Calculated properties

monoclinic Cs₂CaSe₂ [C2/c, No. 15] was studied in DFT-HSE06, where its calculated widest gap near the Fermi level equals 3.046 eV and its calculated gap between filled and empty levels equals 3.046 eV.
Within DFT (LDA), Heusler NbCo₂Al is found to have a density of states within about 0.4 eV of the Fermi level of 0.764 states/eV per atom, a spin polarisation near the Fermi level of -0.93 % and a largest spin moment on one atom of 0.780 μB. In the lab, it shows an ordered moment of 0.67 μB (for Co).
the tetragonal Fe₂AgAl₃(101) surface [P4/mmm, No. 123] (thickness t = 10.9 Å) was studied in DFT-PBEsol, where its mean distance to the nearest neighbour equals 2.442 Å, its distance between the film's outermost nuclei equals 9.957 Å and its shortest distance between two atoms equals 2.265 Å.
Within r²SCAN+D3(BJ), a sheet of orthorhombic SiP2 [Pnma] (3 layers) is found to have a cleavage energy of 0.38 J/m².
trigonal NaLiTa₂S₄ [P3̄m1, No. 164] was studied in SevenNet-0 (machine-learned potential) (remark: without LO-TO splitting), where its top optical phonon equals 381 cm⁻¹.
The neutral Ga_P defect in tetragonal Ca₄GaP [P4/mmm, No. 123] (supercell size: 24 atoms) was studied in DFT-r2SCAN, where its density of states within about 0.4 eV of the Fermi level equals 0.587 states/eV per atom.
Within DFT (LDA), Ag substituting for In (8-fold site) in In10Sn4Bi [I4/m] (1 in 20) (remark: doubtful: it includes the strain energy of another functional's geometry) is found to have a substitution energy of 0.31 eV.
the tetragonal YScSb(100) surface [P4/nmm, No. 129] (thickness t = 6.4 Å) was studied in DFT (LDA), where its density of states within about 0.2 eV of the Fermi level equals 1.496 states/eV per atom.
Within DFT-PBEsol, the neutral Mo_Nb defect (site 1 of 4) in tetragonal Nb₇Mo [P4/mmm, No. 123] (32-atom supercell, Mo-rich conditions) is found to have a defect formation energy of -0.25 eV.
Within r²SCAN+D3(BJ)-ATM, the rhombohedral InBiO₂(112̄0) surface [R3̄m, No. 166] (thickness t = 8.4 Å) is found to have a surface energy of 1.08 J/m².
Within DFT-r2SCAN, triclinic Cs₄KRb₃Cd₈Sb₄As₄ [P1, No. 1] is found to have an energy of formation of -0.52 eV per atom.
Within DFT-r2SCAN, the tetragonal V₃P(100) surface [I4̄, No. 82] (thickness t = 11.6 Å) is found to have a work function of 3.51 eV.